LDA run on chalcopyrite AlCuS2, +3% biaxial strain in the (110) plane finished: frequency of the lowest Γ-point optical mode (negative values denote imaginary frequencies) = 86.15 cm⁻¹
PET-OMat-S (machine-learned potential) run on AgCuSiTe4Zn in I-4 finished: VRH shear modulus G = 19.58 GPa, Young's modulus E in the Hill approximation = 51.45 GPa, C11 = 62.80 GPa, C12 = 37.82 GPa, C13 = 37.33 GPa, C33 = 63.75 GPa
PBEsol run on PbSeSnTe in Pmm2 finished: frequency of the lowest Γ-point optical mode (negative values denote imaginary frequencies) = 15.96 cm⁻¹
PBEsol run on 9R-BaRuO3 in R-3m, -1.6% uniaxial strain along [0001] finished: cell volume per atom = 13.3 A^3/atom [observed: unstrained BaRuO3 (R-3m): volume = 13.78 Å³/atom (diffraction)]